| formula | symmetry | case | functional | remark | result | lab value |
|---|---|---|---|---|---|---|
| LuAl(BO3)2 | R-3 | - | r²SCAN | - | calculated density 5.60 g/cm³; energy relative to competing phases 10 meV/atom; cohesive energy per atom 6.88 eV/atom | - |
| Zn(HCO$_{2}$)(OH) | Cc, no. 9 | gap: HSE06, wavelength: 589, thickness: 500 | r²SCAN with independent particles and HSE06's gap, at long wavelengths | - | static refractive index in the independent-particle approximation 1.61; IPA birefringence Δn(0) in the static limit 0.159 | - |
| Tl$_{2}$Sb$_{2}$TeSe$_{3}$ | R3m, no. 160 | - | r²SCAN | - | calculated density 6.88 g/cm³; energy relative to competing phases 16 meV/atom; cohesive energy per atom 2.73 eV/atom | - |
| KYS$_{2}$ | R$\bar{3}$m, no. 166 | temperature: 300 | Boltzmann equation in PET-MAD, on a structure that the potential relaxed and DFT didn't | - | wave-like tunneling fraction of κ$_{L}$ at 300 K from the Boltzmann transport equation with a machine learning potential 1 %; fractional four-phonon scattering rate Γ$_{4}$/Γ$_{tot}$ of heat-carrying phonons at 300 K from the Boltzmann transport equation (BTE) using an ML interatomic potential 8 %; phonon mean free path at which the normalized cumulative κ$_{L}$ reaches 0.5 (BTE with an MLFF, T = 300 K) 21.8 nm | - |
| Hg$_{4}$I | P6/mmm, no. 191 | - | r²SCAN+rVV10 | - | hyperbolic window width ΔE 1.04 eV; CIELAB chroma C*$_{ab}$ 3; L* 74; a* 0.00; CIE 1976 colour parameter b* 3; smallest principal plasma frequency ħω_p 1.49 eV | - |
| Hg$_{2}$S$_{3}$O$_{10}$ | P2/c, no. 13 | window: 120 400 | r²SCAN | - | position of the strongest Raman peak between 120 and 400 cm⁻¹ 341 1/cm; absolute Raman efficiency of the dominant line in the 120–400 cm⁻¹ window 55.7 10⁻⁹ per cm and steradian; differential Raman cross-section per unit volume summed over all non-LO lines between 120 and 400 cm⁻¹ 176.8 10⁻⁹ per cm and steradian; peak area of the strongest Raman mode in the 120–400 cm⁻¹ region normalized to the area of the entire spectrum 7 %; frequency of the highest optical mode at q = 0 neglecting LO–TO splitting 1438 1/cm | - |
| Tm$_{4}$RhHg$_{3}$ | P4/mmm, no. 123 | - | GGA-PBEsol | - | calculated density 12.94 g/cm³; D(E$_{F}$) 0.51 per eV per atom | - |
| ZnV$_{2}$O$_{6}$ | Pm, no. 6 | - | r²SCAN | - | high-frequency dielectric constant ε$_{∞}$ 4.24; lowest optic-mode frequency ω$_{opt}$,min 107 1/cm; max. Gamma-point phonon frequency (incl. LO/TO splitting) 1083 1/cm; maximum refractive index n over all polarization directions 2.18; largest principal Born effective charge of V 6.04 e | - |
| SmAuBi2 | P4/nmm | - | r²SCAN+rVV10 | - | atomic volume 26.3 Å³/atom | - |
| wurtzite LiI | - | - | HSE | - | calculated bandgap energy 5.47 eV | LiI (P63mc): optical gap 6.12 eV (film, exciton spectrum) |
| LaPd$_{2}$Be$_{2}$C | I4/mmm, no. 139 | - | r²SCAN | - | atomic volume 14.9 Å³/atom | - |
| Li$_{2}$CuSi$_{2}$ | I4$_{1}$/amd, no. 141 | pair: Cu Li | a learned potential | - | lowest two-atom swap energy from a machine-learned potential 1.07 eV; ΔE of the lowest-energy competing ordering in a small cell (machine-learning potential) 90 meV/atom | - |
| Ti$_{2}$O$_{3}$(OH)$_{2}$·2H$_{2}$O | Cm, no. 8 | - | r²SCAN+rVV10 | - | calculated density 2.73 g/cm³; energy relative to competing phases 54 meV/atom; cohesive energy per atom 4.86 eV/atom | - |
| Ag$_{2}$Cd$_{5}$In$_{4}$Se$_{12}$ | P2$_{1}$, no. 4 | - | r²SCAN+rVV10 | - | heat of formation -0.64 eV/atom | - |
| La$_{2}$GeI$_{2}$ | R$\bar{3}$m, no. 166 | temperature: 300 | Boltzmann equation in PET-MAD, on a structure that the potential relaxed and DFT didn't | - | average phonon thermal conductivity at 300 K from Boltzmann transport with an ML potential 3.09 W/m-K; lattice thermal conductivity along the most conductive direction at 300 K from the Boltzmann transport equation with a machine-learned potential 4.49 W/m-K; phonon thermal conductivity κ$_{ph}$ in the direction where it is lowest, from the Boltzmann equation with an ML potential at 300 K 0.28 W/m-K; κ$_{L}$,max/κ$_{L}$,min at 300 K (MLIP, BTE) 16.01; mean phonon thermal conductivity κ$_{ph}$ at 300 K for isotopically pure material (Boltzmann transport, machine-learned force field) 3.10 W/m-K; mean frequency-normalised phonon linewidth at 300 K from MLIP-based Boltzmann transport 1.3 % | - |
| Rb$_{2}$TiO$_{3}$ | P2$_{1}$/m, no. 11 | - | r²SCAN | - | high-frequency dielectric constant ε$_{∞}$ 3.13; lowest optical phonon frequency at Γ 40 1/cm; max. Gamma-point phonon frequency (incl. LO/TO splitting) 816 1/cm | - |
| NaInS$_{2}$ | R$\bar{3}$m, no. 166 | - | r²SCAN+rVV10 | - | calculated E$_{g}$ (direct) 2.51 eV | - |
| ZrZnInAl | Pmmm | - | r²SCAN | - | atomic volume 18.4 Å³/atom | - |
| NaCdP | Pnma, no. 62 | - | a calculation of effective masses (r²SCAN on HSE06+D3's structure, without spin-orbit coupling) | - | direction-averaged hole mass 0.65 m_e; electron DOS mass 0.10 m_e; electron effective mass in the lightest direction 0.10 m_e; maximum directional electron effective mass 0.13 m_e; splitting between the lowest and next conduction bands at the conduction band minimum 0.28 eV; DOS effective mass m$_{d}$* for holes 1.10 m_e | - |
| V2B3 | Cmcm | - | time-dependent LDA | - | main EELS peak energy (TDDFT) 24.9 eV | - |
| KF$_{3}$ | I4/mcm, no. 140 | - | G₀W₀@r²SCAN (without spin-orbit coupling, for such light atoms) | - | calculated direct QP gap (G₀W₀+SOC) 6.78 eV; calculated E$_{g}$,dir − E$_{g}$ (G0W0+SOC) 0.00 eV | - |
| Cs$_{2}$AgRhF$_{6}$ | Fm$\bar{3}$m, no. 225 | - | r²SCAN+rVV10 | - | magnetic moment 0.00 μB per atom | - |
| KSnAs | R3m, no. 160 | - | HSE06+D3 | - | heat of formation -0.46 eV/atom | - |
| Cs$_{3}$Mn$_{2}$GeCl$_{9}$ | R3m, no. 160 | - | r²SCAN+rVV10 | or more | maximum directional electron effective mass 50 m_e; largest principal effective mass of holes 50 m_e | - |
| BaMo$_{2}$As$_{2}$ | Cm, no. 8 | - | r²SCAN+rVV10 | - | largest principal value of ω$_{p}$ 1.93 eV; plasma frequency ratio (largest/intermediate) 1.8 | - |
| GeBrF | Pnma, no. 62 | - | HSE | - | calculated E$_{g}$ (direct) 4.21 eV | - |
| TlGaSe | P-3m1 | - | r²SCAN | - | atomic volume 28.0 Å³/atom | - |
| NaLiZnS$_{2}$ | P3m1, no. 156 | - | r²SCAN | - | calculated density 2.91 g/cm³; energy relative to competing phases -14 meV/atom; cohesive energy per atom 3.26 eV/atom | NaLiZnS2 (P-3m1): density 2.885 g/cm³ (calculated from X-ray cell) |
| NbOI$_{2}$ | C2, no. 5 | - | r²SCAN+rVV10, averaged at 300 K | - | direction-averaged hole mass 2.47 m_e | - |
| CaRhIn | Pnma, no. 62 | - | r²SCAN | - | magnetic moment 0.00 μB per atom | - |
| TiO$_{2}$-II | Pbcn, no. 60 | temperature: 300 | r²SCAN | - | r2SCAN Boltzmann-transport lattice thermal conductivity κ$_{l}$ along the best-conducting direction at 300 K 9.09 W/m-K; κ$_{L}$ (avg., isotopically pure, 300 K, r2SCAN-BTE) 7.66 W/m-K; four-phonon contribution to the total scattering rate of heat-carrying phonons at 300 K (BTE, r2SCAN) 7 %; cutoff MFP giving half of the total lattice thermal conductivity at 300 K by the BTE with the r2SCAN meta-GGA 21.2 nm | - |
| zinc-blende GaP | - | - | r²SCAN | - | calculated density 4.13 g/cm³; energy relative to competing phases -459 meV/atom; cohesive energy per atom 3.64 eV/atom | density 4.138 g/cm³ (zinc blende), cohesive energy 3.7 eV per atom |